Calculated properties

With r2SCAN+rVV10, we obtain for thallium(III) selenide [R3̄m] a calculated density of 8.30 g/cm³, a formation energy ΔEcp relative to the most competing phases of 116 meV/atom, an E_coh per atom of 2.74 eV per atom and a DOS at EF of 0.21 per eV per atom.

Calculations on AlGe8 [C2/m] with r²SCAN yield a formation energy of 0.0 eV per atom.

With HSE, we obtain for RaGe₂O₅ [P1̄] a computed energy band gap of 4.6 eV.

Calculations on Lu3ScO6 [R-3] with HSE yield a net magnetic moment μ of 0.0 μB/atom.

Calculations on Pt₅Te₄ [I4/m] with r²SCAN yield a bulk modulus B0 of 76 GPa.

Calculations on CaGe [Cmcm] with r²SCAN yield a DOS at EF of 0.337 per eV per atom.

Calculations on NbHf₇KC₂N₈ [Pm] with r²SCAN yield a formation energy of -1.6 eV per atom.

With r2SCAN+rVV10, we obtain for Na6SrCaBi2O10 [C2] a volume of 13 Å3/atom.

Calculations on Sc₅TlO₈ [C2/m] with r²SCAN yield a volume of 14 Å3/atom.

Calculations on MgSc₃N(2 1 0) surface [Pm3̄m] with r2SCAN+rVV10 yield an E_surf of 1.8 J/m^2.

Calculations on YUO4 [R-3m] with r²SCAN yield a largest site-resolved magnetic moment of 0.84 μ_B, a net magnetization of 0.00 T and a FM stabilisation energy against the most favourable competing order of -5 meV per magnetic atom.

Calculations on cubic spinel zinc germanate with r²SCAN yield a net magnetic moment μ of 0.0 μB/atom.

With r²SCAN, we obtain for HfBeTe [P4/nmm] a largest site-resolved magnetic moment of 0.30 μ_B, a net magnetization of 0.00 T, a Fermi-level spin polarization magnitude of 0.00 % and a FM stabilisation energy against the most favourable competing order of -15 meV per magnetic atom.

Calculations on CuGeO3 [R-3] with r2SCAN+U yield a bulk modulus B0 of 74 GPa. Measurements on CuGeO3 (Pmma) find a bulk modulus of 40 GPa (energy-dispersive synchrotron X-ray diffraction).

Calculations on HfMgAs₂ [P3̄m1] with r²SCAN yield a net magnetic moment μ of 0.0 μB/atom.

Calculations on Ga₂Cu₂Li₄Cs₄Se₅S₃ [P2] with r²SCAN yield a calculated density of 4.35 g/cm³, a formation energy ΔEcp relative to the most competing phases of 30 meV/atom and an E_coh per atom of 3.39 eV per atom.